{"compound": "SmPdAu2", "space_group": "Pmn2_1", "system": "(010) surface plane", "method": "learned potential, on a structure that it relaxed and DFT didn't", "adsorption energy of C by a learned potential, which relaxed the structure [eV]": 4.49, "adsorption energy of CH3 by a learned potential, which relaxed the structure [eV]": 1.01, "adsorption energy of C less that of CH3 by a learned potential, which relaxed the structure [eV]": 3.48}
{"compound": "CaAuPb", "space_group": "Pmmn", "system": "(021) surface plane, another cut of the same face", "method": "DFT (r2SCAN)", "surface energy [J/m²]": 0.73}
{"compound": "Cu–0.07 at.% Zr alloy (200 nm grain size, Σ5(310) GBs)", "method": "PBE activation and segregation energies in a Korhonen-type stress, solute and void model", "log10 of the lifetime in hours": 6.40}
{"compound": "UTiO5", "space_group": "C2/c", "method": "r2SCAN+rVV10", "density [g/cm³]": 6.74, "energy above competing phases [meV/atom]": -16, "cohesive energy [eV/atom]": 6.91}
{"compound": "Li2ZnSiO4", "space_group": "Pc", "system": "gap: G0W0, wavelength: 589, thickness: 500", "method": "r2SCAN with independent particles and G0W0's gap, at 589 nm", "refractive index at 589 nm, if that lies below the direct gap": 1.61, "birefringence at 589 nm, if that lies below the direct gap": 0.010}
{"compound": "Sr4P6ON12", "space_group": "I-43m", "method": "DFT (r2SCAN)", "net moment [μB per atom]": 0.00}
{"compound": "KLa2Pa2As5", "space_group": "R-3m", "method": "DFT-PBE", "density [g/cm³]": 6.68, "energy above competing phases [meV/atom]": 5, "cohesive energy [eV/atom]": 4.96, "states at Fermi level [per eV per atom]": 0.95}
{"compound": "rock salt LaSe", "space_group": "Fm-3m", "method": "DFT-PBE", "density [g/cm³]": 6.36, "energy above competing phases [meV/atom]": -230, "cohesive energy [eV/atom]": 5.42, "states at Fermi level [per eV per atom]": 0.68, "experiment": "cohesive energy = 1062 kJ/mol (extrapolated to 0 K from high temperature, Knudsen effusion mass spectrometry)"}
{"compound": "Cd3PCl3", "space_group": "P-3m1", "method": "r2SCAN+rVV10", "volume [Å³ per atom]": 25.6, "experiment": "volume = 25.71 Å³/atom (diffraction)"}
{"compound": "cotunnite-type CaH2", "method": "hybrid DFT (HSE06)", "calculated least direct gap [eV]": 4.87}
{"compound": "TlPb2BrCl6", "space_group": "C2/m", "method": "r2SCAN+rVV10", "volume [Å³ per atom]": 28.3}
{"compound": "ReO3F", "space_group": "Cmc2_1", "method": "r2SCAN+rVV10", "volume [Å³ per atom]": 14.2}